Calculations on orthorhombic Pb2TiSnO6 (Pmm2) ([100]–[001] shear strain: +2.25%) with PBEsol yield a directionally averaged hole effective mass (harmonic mean) of 0.564 mₑ, a strain-induced change in total energy of -0.392 meV per atom and a shearing stress of 0.536 GPa.

Calculations on orthorhombic Ga5P3As2 (Imm2) with GFN1-xTB (tight binding) yield a Debye characteristic temperature from elastic data of 335.7 K.

With PET-OMat-S (machine-learned potential), we obtain for cubic LuScAuGa (F-43m) an atomic volume of 20.8 Å^3/atom.

Calculations on ε-cobalt monosilicide (-1% equibiaxial strain in (001)) with PBE yield a calculated Eg of 0.00 eV.

Calculations on tetragonal Li5InP (P4/mmm) with PBE yield a formation energy of -0.42 eV per atom.

With PBE, we obtain for a 2D form of thallium(I) oxide (strained +1.5% along both in-plane axes) a strain-induced change in total energy of 1.977 meV per atom and a mean in-plane stress (σxx + σyy)/2 (negative in compression) of 0.547 N/m.

Calculations on orthorhombic CuCdSi (Fmmm) with AM05 (remark: doubtful: it includes the strain energy of another functional's geometry) yield a formation energy of 0.15 eV per atom.

With PBE+D3(BJ), we obtain for monoclinic WMoS2Se2 (Pm) a calculated Eg of 0.75 eV. In the lab, WMoS2Se2 (alloy, P63/mmc) shows an optical gap of 1.74 eV (nanostructure, UV-Vis absorbance).

With rev-vdW-DF2, we obtain for monoclinic Cr3RuAs4 (P2/m) a magnetic moment of 0.91 Bohr magnetons per atom.

Calculations on tetragonal FePt2Ni (P4/mmm) (+2% equibiaxial strain in (110)) with PBEsol yield an atomic volume of 13.5 Å^3/atom.

Calculations on a 2D form of indium monosulfide with PBEsol+D3 yield a lowest optical-branch frequency at the BZ center (negative for an imaginary mode) of 43.63 cm-1.

With PBE, we obtain for tetragonal WO3 (P4/ncc) (remark: doubtful: it includes the strain energy of another functional's geometry) a formation energy of -2.25 eV per atom. As measured, WO3 (P21/c) has a formation enthalpy of -201.45 kcal/mol (298 K, yellow form).

With r²SCAN, we obtain for GeBiSbTe4 (C2/m) (-2% biaxial strain in the (001) plane) (remark: doubtful: the average over energy may be far from the value at the Fermi level itself, and can even change the other way) an electronic density of states near the Fermi level (within about 0.4 eV) of 0.411 states/eV per atom.

Calculations on cubic silver (Im-3m) with LDA (remark: doubtful) yield an electronic density of states near the Fermi level (within about 0.2 eV) of 0.271 states/eV per atom.

With r²SCAN, we obtain for Ca2TiMoO6 (P4/mmm) (remark: doubtful: it includes the strain energy of another functional's geometry) a formation energy of -2.96 eV per atom.

With PBE, we obtain for SiC (Cm) (+0.8% uniaxial strain along [010]) an atomic volume of 11.1 Å^3/atom. When unstrained SiC (R3m) is measured, the volume is 10.35 Å³/atom (diffraction).